Calculated properties

DFT (r2SCAN) gives Ni3Al4 [P4/mmm] an E_form of -0.6 eV atom⁻¹. G₀W₀@r2SCAN predicts that Hf2SnGeTe6 [Cm] (gap: G0W0, wavelength: 1064, thickness: 500) has a calculated G0W0 band gap to which the spectrum is shifted of 0.64 eV. r2SCAN+U gives KAgNiF6 [F-43m] a volume per atom of 13 Å^3/atom. DFT (r2SCAN) predicts that CaPtSb [Pnma] has a solar absorptance α_s (flat surface) of 53 %, a plasmonic figure of merit −ε′/ε″ at 633 nm of 0.00, a power reflection coefficient at 633 nm of 35 %, a T_vis (daylight, 10 nm thick film) of 38 %, a polarization contrast in reflectance at 633 nm of 11 points and a plasma frequency anisotropy ω_p,mid/ω_p,max along the principal axes of 0.77. r2SCAN+rVV10 predicts that BaSiO3 (barium metasilicate) [Cmc21] has a ρ of 4.49 g/cm3 and a cohesive energy of 6.38 eV atom⁻¹. In the lab, BaSiO3 (monoclinic) shows a density of 4.4 g/cm³. r2SCAN+rVV10 predicts that NiAsP7 [C2/m] has a ρ of 3.54 g/cm3, an energy relative to competing phases of 47 meV per atom and a cohesive energy of 3.75 eV atom⁻¹. PBEsol, harmonic predicts that LaLu5Ru2Rh2 [P4/mmm] (element: La) has a lowest non-acoustic phonon frequency at Γ using the PBEsol functional (negative values denote imaginary modes) of 31 cm^-1, a highest Γ-point phonon frequency without LO-TO splitting (PBEsol) of 172 cm^-1, a lowest phonon frequency at cell-doubling q-points (PBEsol, negative if imaginary) of -40 cm^-1, a GGA-PBEsol frequency of the leading phonon instability (negative, 0 if absent) of -40 cm^-1 and a maximum phonon frequency (PBEsol) of 176 cm^-1. DFT-PBEsol gives La2Cu [C2/m] a logarithmic average phonon frequency ω_log of 7.0 meV, a defect-free London length λ_L of 79 nm, a coherence length ξ of the defect-free superconductor of 46 nm, a spread of SC gap Δ(k) over the FS of 23 % and a product λ⟨ω²⟩ of EPC constant and mean square phonon frequency of 71 meV². PBEsol, at 300 K with vibrations predicts that cubic yttrium hydride oxide [F-43m] has a PBEsol volume at 300 K including vibrational effects of 12.19 Å^3/atom. DFT (r2SCAN) predicts that KNi3InS2 [R-3m] has a magnetic moment per atom of 0.0 Bohr magnetons per atom. DFT (r2SCAN) gives SnWO4 [P2/c] a volume per atom of 16 Å^3/atom. Experiment gives SnWO4 (Pnna) a volume of 13.65 Å³/atom (diffraction). r2SCAN+rVV10 gives KCu2Se2 [I4/mmm] a magnetic moment per atom of 0.0 Bohr magnetons per atom. r2SCAN+rVV10 with independent particles and HSE06's gap predicts that BaCuTeF [P4/nmm] has an electronic contribution to the relative permittivity at the independent-particle level of 6.13, a spread in the absorption edge across light polarizations of 0.78 eV, a photovoltaic efficiency limit for an absorber thickness of 500 nm of 9.1 % and an α at λ = 589 nm of 0.18 per μm. hybrid DFT (HSE06) gives Rb2RhCl4F [P4/mmm] a calculated minimum direct energy gap of 2.32 eV. DFT (r2SCAN) gives NaVF6 [P312] an E_form of -3.0 eV atom⁻¹. r2SCAN+D4 predicts that BiTe2O5F [P21] has a volume per atom of 16 Å^3/atom.